Calculated properties

Ag2Ba2PSb in P-6m2, no. 187, using the Ba2Ag2PAs cell parameters | PW91 (remark: doubtful) | electronic density of states near the Fermi level (within about 0.2 eV): 0.106 states/eV per atom
wurtzite CdSe in P63mc | GGA-PBEsol | CBM effective mass: 0.05 m₀; vs observed: electron mass = 0.13 m_e (mean value)
ZnGeBr6, sheet | HSE06@PBE | electron affinity (EA): 5.11 eV
CuMg3S4 in P-6m2, no. 187 | GGA-PBEsol | crystallographic density D_x: 2.760 g/cm3 | mean NN distance: 2.444 Å | a: 4.232 Å | length of lattice vector c: 10.26 Å | mean distance between the copper site and the 5 closest atoms: 2.451 Å
BaCa4O15V5 in P1, no. 1 | PBE+U | maximum site-projected spin moment: 1.000 μB
C2Ge2Si3Sn in Pmm2, no. 25, under uniaxial strain of -1.5% in the [010] direction | GGA-PBEsol | longest Ge bond length in the first coordination shell: 2.433 Å | mean lateral strain ε_lat: 0.452 %
GaInO3 in Cm, no. 8, under uniaxial strain of +3% in the [010] direction | GLLB-SC | CBM effective mass: 0.25 m₀
NbO4Zr in P-4m2, no. 115 | r²SCAN (remark: doubtful: it includes the strain energy of another functional's geometry) | ΔH_f: -3.11 eV/atom
AgCu2Sn in R-3m, no. 166, at 3 GPa | r²SCAN | relative volume change: -2.538 %
N4Nb2TaZr in P-6m2, no. 187, under uniaxial strain of -1.5% in the [0001] direction | r2SCAN+rVV10 | electronic density of states near the Fermi level (within about 0.2 eV): 0.239 states/eV per atom
rock-salt tin monosulfide | GGA-PBEsol | average volume per atom: 24.1 Å³/atom; vs observed: volume = 24.39 Å³/atom (diffraction)
NbSe3TeTi in P3m1, no. 156, +0.75% biaxial strain parallel to (0001) | DFT-LDA | theoretical energy gap: 0.00 eV
Al6As3NP2 in P31m, no. 157 | GGA-PBE (remark: doubtful) | relative permittivity ε_r (electronic contribution, averaged over directions): 8.937 | direction-averaged n(0): 2.989
copper (Cu) | r²SCAN | crystallographic density D_x: 9.190 g/cm3 | mean NN distance: 2.532 Å | a: 3.581 Å | mean distance between the copper site and the 12 closest atoms: 2.532 Å; vs observed: density = 8.93 g/cm³ (wire), a = 3.615 Å (face-centered cubic, 300 K)
N12Ta5W5 in P321, no. 150 | r2SCAN+rVV10 | theoretical energy gap: 0.00 eV
ordered GaP0.75As0.25 in P-4m2, no. 115 | SevenNet-l3i5 (machine-learned potential) | average volume per atom: 21.5 Å³/atom